DFT results

compound  symmetry  theory  remark  formation energy [eV atom⁻¹]  experiment
Cs3SbTe3  R3m, no. 160  PBEsol  -  -0.77  -
Sr2PtCu  R3m  SCAN+rVV10  -  -0.55  -
Hf2Ir3Mg  P4/mmm, no. 123  AM05  -  -0.78  -
AuBaGa2Mg  Imm2, no. 44  r2SCAN+SOC  -  -0.57  -
Cd3HgP4Sb4  R3m, no. 160  PBEsol  -  0.13  -
AIS (AgInS2)  Pmn21, no. 31  PET-OMat-S (machine-learned potential)  -  -0.38  -
ZrNbSb  I4/mmm  PET-OMat-S (machine-learned potential)  -  -0.52  -
CGd3Sc  Pm-3m, no. 221  MACE-MPA-0 (machine-learned potential)  -  -0.03  -
Ti2ZnZr3  P4/mmm, no. 123  r2SCAN+D3(BJ)-ATM  -  -0.04  -
CuPd4Si3  P4/mmm, no. 123  HSE06  doubtful: it includes the strain energy of another functional's geometry  -0.43  -
ilmenite LN  -  r2SCAN  -  -2.83  LiNbO3 (rhombohedral, R3c): formation enthalpy = -1342 kJ/mol (powder, 298 K, oxide melt solution calorimetry with thermochemical cycle)
Au2BrCs3  Immm, no. 71  LAK  doubtful: it includes the strain energy of another functional's geometry  -1.17  -
C3Mo3Ti2W  P3m1, no. 156  PET-OMAD-S (machine-learned potential)  -  -0.41  -
Si4Ta3Ti3  Amm2, no. 38  optB86b-vdW  doubtful: it includes the strain energy of another functional's geometry  -0.72  -
WAg2Cu  P4/mmm  r2SCAN  -  0.47  -
AlIrZn2  I-4m2  r2SCAN-L  -  -0.40  -
L12 CrPd3  Pm-3m, no. 221  PBEsol  -  -0.06  -
Cr5Pt  Cmmm, no. 65  PBEsol  doubtful  0.07  -
BaO6TeW  P3, no. 143  MS0  -  -2.17  -
AsB5N3P  Imm2, no. 44  HSE06  -  -0.32  -
FeNi6Sb  Cmmm, no. 65  PET-OMat-S (machine-learned potential)  -  -0.07  -
As2OSe2  C2/m  MACE-MPA-0+D3(BJ) (machine-learned potential)  -  -0.42  -
As3GeHg2PSn  P1, no. 1  PET-MAD-S 1.6 (machine-learned potential)  -  -0.02  -
K2Na2SeTe  P4mm, no. 99  LDA  -  -1.15  -